DFT results

sodium oxide (NaO) [Cmce, No. 64], (110) face, 6.4 Å thin film by N12-SX -> computed band gap Eg 3.03 eV
barium lanthanum tantalum oxide (Ba₂LaTaO₆) [R3̄, No. 148], lutetium incorporated on the barium sublattice (Lu(Ba)), 1 of 8 replaced by DFT (LDA) (remark: doubtful: it includes the strain energy of another functional's geometry) -> substitutional energy 1.27 eV
yttrium nickel oxide (Y₂Ni₂O₇) [Fd3̄m, No. 227], sulfur incorporated on the oxygen sublattice (S(O)) (next to 2 Ni), 1 of 28 replaced by DFT-r2SCAN -> net spin magnetisation per cell 4 μB, largest local spin magnetic moment μ_spin 0.947 μB
CsK11Ga12H12 [C2/m], middle pair by DFT-r2SCAN -> E_int of the pair (< 0 for attraction) -0.018 eV
palladium telluride (Pd₃Te₄) [C2/m, No. 12] by rVV10 -> density of states within about 0.4 eV of the Fermi energy 0.486 states/eV per atom
Ta₂Mn intermetallic [I4/mmm, No. 139], (001) face, 9.7 Å thin film by DFT-HSE06 -> work function φ 4.38 eV
magnesium cobalt bromide (Mg₂CoBr₆) [P3̄1m, No. 162] by r²SCAN+rVV10 (remark: doubtful) -> directionally averaged hole effective mass (harmonic mean) 2.772 m_e
SrNi₄In₂ intermetallic [I4/mcm, No. 140], (100) face, 7.8 Å thin film by vdW-DF-cx (remark: doubtful: it includes the strain energy of another functional's geometry) -> specific surface energy 1.55 J/m^2
B₂PSb(112̄0) surface [R3m, No. 160], 10.4 Å thin film by DFT-PBEsol -> specific surface energy 1.26 J/m^2
lithium silver molybdenum oxide (LiAgMoO₄) [I4̄, No. 82] by r²SCAN+rVV10 -> formation enthalpy -1.77 eV per atom
S₂Se₂TeZn₅ [P1, No. 1] by WC (remark: doubtful: it includes the strain energy of another functional's geometry) -> mixing energy relative to Zn₅S₃Se₂ and Zn₅Te₃Se₂ in the C2 structure 14.46 meV per atom
powellite (CaMoO₄), (101) face, 14.2 Å thin film by AM05 -> computed band gap Eg 3.64 eV; vs experimental value: bulk CaMoO4 (tetragonal scheelite, I41/a): band gap = 4.5 eV (single crystal, optical absorption)